First-principles data

orthorhombic IrCuAl<sub>2</sub> (Cmme, no. 67) / GGA-PBEsol / density of states within about 0.4 eV of the Fermi level 0.087 states/eV per atom
tetragonal CaRuBN (P4/nmm, no. 129), Ir-on-Ru substitution (IrRu), 12.5% Ir doping / GGA-PBEsol / density of states within about 0.4 eV of the Fermi level 0.500 states/eV per atom
YIr<sub>2</sub>P<sub>2</sub>, (100)-oriented slab, ca. 8 Å thick, in the ordered crystal's own setting / HSE / density of states within about 0.2 eV of the Fermi level 0.246 states/eV per atom
hexagonal CuAuO<sub>2</sub>(10-10) slab (P6<sub>3</sub>/mmc, no. 194), d<sub>slab</sub> = 10.3 Å / PBEsol+DMFT / calculated band gap 0.00 eV
hexagonal TaSnSe<sub>2</sub>(11-20) slab (P-6m2, no. 187), d<sub>slab</sub> = 10.2 Å / HSE / calculated band gap 0.00 eV
tetragonal Y<sub>2</sub>RuPt<sub>3</sub>Ga<sub>4</sub> (P-4m2, no. 115), neutral Ru-on-Pt antisite defect (RuPt) (5-fold site), 40-atom supercell, referenced to the pure elements / r²SCAN / formation energy 1.66 eV
GeSi7C2 (Cm) / r²SCAN / volume 16.4 Å³/atom
rhombohedral Cu<sub>2</sub>MoCl<sub>6</sub> (R3, no. 146), two-dimensional structure, 2-layer stack / r2SCAN+D3(BJ) / calculated band gap 0.00 eV
orthorhombic TiSi<sub>3</sub>O<sub>8</sub> (Immm, no. 71) / SCAN (remark: doubtful: it includes the strain energy of another functional's geometry) / energy of mixing from TiO2 and SiO2 in the P42/mnm structure 76.55 meV/atom
orthorhombic Hf<sub>2</sub>TaNbO<sub>8</sub> (Cmm2, no. 35) / SevenNet-l3i5 (machine-learned potential) / bulk modulus 214 GPa
trigonal FeC<sub>6</sub>Sn<sub>2</sub>N<sub>6</sub> (P-3, no. 147), two-dimensional structure, 1-layer slab / HSE12s+SOC / calculated band gap 5.27 eV
cubic USi<sub>3</sub> (Pm-3m, no. 221) / LDA+SOC / density of states within about 0.2 eV of the Fermi level 0.920 states/eV per atom / mean Fermi velocity 3.533 10⁵ m/s
tetragonal Ca<sub>4</sub>AgAu<sub>3</sub>Pb<sub>8</sub> (I-42m, no. 121) / BEEF-vdW / calculated band gap 0.00 eV
rhombohedral La<sub>2</sub>Ni<sub>7</sub> (R-3m, no. 166) / MACE-MPA-0 (machine-learned potential) / volume 15.1 Å³/atom; vs measured: La2Ni7 (P63/mmc): volume 15.21 Å³/atom (diffraction)
trigonal SrSn<sub>2</sub>Te<sub>3</sub>(11-20) slab (P-3m1, no. 164), d<sub>slab</sub> = 9.0 Å / HISS / calculated band gap 1.80 eV
CaMo2O4 (Cmcm), neutral Mo vacancy, 42-atom cell, from the pure elements / OFR2 (remark: doubtful: it includes the strain energy of another functional's geometry) / formation energy -1.13 eV